Simulation summary

* WTaN2 (P-3m1): DFT-PBEsol electronic density of states near the Fermi level (within about 0.4 eV) 0.358 states/eV per atom
* NbPtSe2Te2 (P-3m1): PBEsol+SOC electronic density of states near the Fermi level (within about 0.2 eV) 0.465 states/eV per atom
* SnCuCs2TeSe3 (Cm): MACE-MPA-0 (machine-learned potential) ΔEf -0.62 eV/atom
* Li2Si3O7 (Pbcm), -0.8% uniaxial strain along [100]: hybrid DFT (HSE06) cell parameter a 5.940 Å, lattice constant b 4.899 Å, c-axis length 19.75 Å, crystallographic density Dx 2.428 g cm⁻³, average nearest-neighbor distance 1.654 Å, d_min(O–first shell) 1.578 Å [experimental value: Li2Si3O7 (Pbcm): a = 5.997, b = 4.869, c = 19.648 Å (298 K, diffraction, on the paper's own axes)]